Simulation summary

InN, under biaxial strain of -3% in the (0001) plane by DFT-PBEsol -> calculated band-gap energy 0.00 eV; vs experiment: unstrained InN (P63mc): band gap = 0.7 eV (photoluminescence)
CuAu-ordered GaAlAs2 (space group P-4m2), +1.6% uniaxial strain along [001], other dimensions held by HSE06@PBE -> calculated band-gap energy 1.70 eV
TiSiC$_2$ (space group P3m1, No. 156) by DFT-HSE06 -> calculated band-gap energy 1.73 eV
NbVCN (space group P3m1, No. 156), with the lattice vectors of HfNbCN by DFT-PBEsol -> calculated band-gap energy 0.00 eV
CaSe (space group Fm-3m), on the lattice of PbSe by DFT (LDA) -> calculated band-gap energy 2.01 eV; vs experiment: unstrained CaSe (NaCl type, Fm-3m): band gap = 3.85 eV (single crystal, 2 K, indirect, X conduction band to Γ valence band)
wurtzite ZnO (space group P63mc) by HSEsol -> calculated band-gap energy 2.40 eV; vs experiment: band gap = 3.2 eV (bulk)
GaBAsSb (space group R3m), +0.8% biaxial strain in the (0001) plane by HSE06@PBE -> calculated band-gap energy 1.26 eV
tetragonal MoSrO$_4$ by HSE06@PBE -> calculated band-gap energy 5.57 eV
B2 AlOs by LAK -> calculated band-gap energy 0.00 eV; vs experiment: band gap = 0 eV (a metal, no gap)
ZrTiW2N4 (space group I-4m2) by SCAN -> calculated band-gap energy 0.00 eV
γ-VH2 (space group Fm-3m), -0.5% biaxial strain in the (001) plane by DFT-r2SCAN -> calculated band-gap energy 0.00 eV
Be$_4$Se$_3$S (space group P$\bar{4}$3m, No. 215) by GW (G₀W₀@PBE) -> calculated band-gap energy 3.71 eV
Zn$_2$SeS (space group P$\bar{4}$m2, No. 115) by HSE06@PBE -> calculated band-gap energy 2.73 eV
zinc-blende CdTe (space group F-43m), -1% uniaxial strain along [111] by GW (G₀W₀@PBE) -> calculated band-gap energy 1.35 eV; vs experiment: unstrained CdTe (F-43m): band gap = 1.5 eV (bulk)
In$_2$PAs (space group P$\bar{4}$m2, No. 115) by HSEsol -> calculated band-gap energy 0.82 eV
Li$_5$NaSb$_2$ (space group P3m1, No. 156) by DFT-PBE -> calculated band-gap energy 0.67 eV
GeSiC$_2$ (space group P$\bar{4}$m2, No. 115), +2% biaxial strain in (100), no Poisson relaxation by DFT-PBE -> calculated band-gap energy 1.39 eV
Mo$_2$Zr (space group Fd$\bar{3}$m, No. 227), with the lattice vectors of ZrZn$_2$ by DFT-PBE -> calculated band-gap energy 0.00 eV; vs experiment: unstrained Mo2Zr (Laves, Fd-3m): band gap = 0 eV (a metal, no gap)
AlAs by DFT (LDA) -> calculated band-gap energy 1.52 eV; vs experiment: band gap = 2.23 eV (4 K)
cubic BaCl$_2$ (space group Fm$\bar{3}$m, No. 225), at a pressure of 4 GPa by GW (G₀W₀@PBE) -> calculated band-gap energy 8.05 eV
β′-AgMg, at a pressure of 5 GPa by DFT-r2SCAN -> calculated band-gap energy 0.00 eV; vs experiment: AgMg (Pm-3m) at ambient pressure: band gap = 0 eV (metallic, no gap)
Ge$_3$Si (space group P$\bar{4}$m2, No. 115) by revPBE (remark: doubtful: the gap is so narrow that the bands may be crossed or inverted) -> calculated band-gap energy 0.12 eV
La2O2Se (space group P-3m1), +1.5% uniaxial strain along [0001] by HSE06@PBE -> calculated band-gap energy 3.42 eV
Al$_5$WTaTi (space group P4/mmm, No. 123) by optB86b-vdW -> calculated band-gap energy 0.00 eV